## Ti$_3$P$_2$S$_3$ [P-62m], -1% (0001) biaxial strain
DFT-PBE results
electronic density of states near the Fermi level (within about 0.2 eV): 0.297 states/eV per atom
E$_{strain}$: 3.295 meV atom⁻¹
⟨σ$_∥$⟩ (tension positive): -3.038 GPa

## Cs$_2$IBr [Fm-3m], biaxially strained by +1.6% in the (001) plane, cell otherwise fixed
DFT-PBEsol results
theoretical lowest direct bandgap: 3.977 eV

## MoSSe [P-3m1]
GW (G0W0 from PBE) results
remark: doubtful
theoretical bandgap energy: 1.12 eV
expt.: MoSSe (P3m1): band gap = 1.96 eV (film, 1 layer, 13 K, scanning tunnelling spectroscopy)

## V$_2$MnRb$_2$O$_8$ [P4bm]
DFT-r2SCAN results
highest spin magnetic moment among all atomic sites: 2.530 μB

## B4 ZnO, uniaxial [1-100] strain of +2%, laterally clamped
DFT (LDA) results
wavenumber of the lowest-lying optical phonon at the Brillouin zone centre (negative if imaginary): 92.59 cm⁻¹

## CoRuSi$_4$ [P4/mmm], under 8 GPa
DFT (LDA) results
electronic density of states near the Fermi level (within about 0.2 eV): 0.376 states/eV per atom

## Co$_{13}$Mn$_4$Pr$_2$ [R3m]
DFT-PBE results
volume: 13.4 Å³ per atom

## Ga$_3$In$_2$P$_5$ [R3m], under 4 GPa
DFT-PBEsol results
volume change: -4.652 %

## Al3As2Sb [P3m1]
r2SCAN+D3(BJ) results
theoretical lowest direct bandgap: 0.833 eV

## CsCl-type PdMn
DFT-r2SCAN results
remark: not the ground state; without LO-TO splitting
highest optical phonon frequency at Γ: 205 cm⁻¹

## TaSn$_2$Se$_3$Te$_3$ [P3m1]
optB88-vdW results
volume: 28.0 Å³ per atom

## AsTe [Fm-3m], -1% biaxial strain in the (001) plane
DFT-PBEsol results
volume: 24.6 Å³ per atom

## PtRb$_2$C$_2$ [P-3m1]
AM05 results
wavenumber of the lowest-lying optical phonon at the Brillouin zone centre (negative if imaginary): 34.95 cm⁻¹

## InScN$_2$ [R-3m]
DFT-PBEsol results
ε$_s$: 42.6

## SnGe2Te3 [I4/mmm], at 1.5 GPa
DFT-PBEsol results
a: 4.235 Å
unit-cell parameter c: 17.90 Å
mass per unit volume: 6.688 g/cm3
average nearest-neighbour interatomic distance: 2.917 Å
shortest center-to-vertex distance in the Te coordination polyhedron: 2.878 Å
longest Te bond length in the first coordination shell: 3.071 Å

## Cu$_2$MgO$_4$ [R3m]
DFT-PBE results
E$_f$: -1.04 eV per atom

## TaTl$_3$Se$_4$ [I-43m]
DFT-PBE results
electron band mass: 1.01 mₑ

## CoOsSb$_4$ [P2/m], +1% (001) biaxial strain
DFT-PBE results
remark: doubtful
electronic density of states near the Fermi level (within about 0.2 eV): 0.188 states/eV per atom

## BiAsSe$_2$Te, two-dimensional crystal
PW91 results
remark: doubtful
harmonic mean of the directional hole effective masses: 0.763 mₑ

## P$_2$O$_3$, two-dimensional crystal
DFT-r2SCAN results
EA: 2.20 eV

## InGaN2 [P-4m2]
DFT-PBEsol results
remark: doubtful: the gap is so narrow that the bands may be inverted
harmonic mean of the directional hole effective masses: 0.109 mₑ

## Cd$_2$AsCl [R-3m]
DFT-PBE results
volume: 24.6 Å³ per atom

## half-Heusler ScNiBi [F-43m], -1.6% biaxial strain in the (001) plane
DFT-PBE results
mass per unit volume: 8.695 g/cm3
average nearest-neighbour interatomic distance: 2.687 Å
shortest center-to-vertex distance in the Bi coordination polyhedron: 2.687 Å
longest Bi bond length in the first coordination shell: 2.687 Å
strain perpendicular to the (001) plane: 1.017 %

## IrNa$_4$O$_4$ [I4/m], under uniaxial strain of -3.6% in the [110] direction
SevenNet-0 (machine-learned potential) results
volume: 13.8 Å³ per atom

## GeBiSbS$_4$ [I-4m2]
optB88-vdW results
volume: 24.8 Å³ per atom

## GeSiO$_4$ [C2], C2 chemical order, 75% hetero-pairs
HSE06@PBE results
theoretical bandgap energy: 6.21 eV

## AlGa$_6$N$_7$ [C2/m]
DFT-PBE results
remark: without LO-TO splitting
highest optical phonon frequency at Γ: 615 cm⁻¹

## Al$_2$PBi [R3m]
DFT-PBE results
E$_f$: -0.16 eV per atom

## SnSiC$_2$ [P6$_3$mc], [1-100]–[0001] shear strain: +1.5%
DFT-HSE06 results
theoretical lowest direct bandgap: 3.087 eV

## 2H-CuGaO2 [P63/mmc]
DFT-PBE results
E$_f$: -1.32 eV per atom

## Hf$_3$N$_4$ [I-43d]
DFT-PBEsol results
mass per unit volume: 9.190 g/cm3
average nearest-neighbour interatomic distance: 2.049 Å
a: 7.533 Å
average of the 4 shortest interatomic distances from the Hf site: 2.049 Å
expt.: Hf3N4 (cubic (c-Hf3N4), I-43d): density = 13.06 g/cm³

## SnZnO$_3$ [R32]
HSE06+D3(BJ) results
theoretical bandgap energy: 2.93 eV
expt.: SnZnO3 (phase not stated): band gap = 3.5 eV (1e+20 carriers per cm³)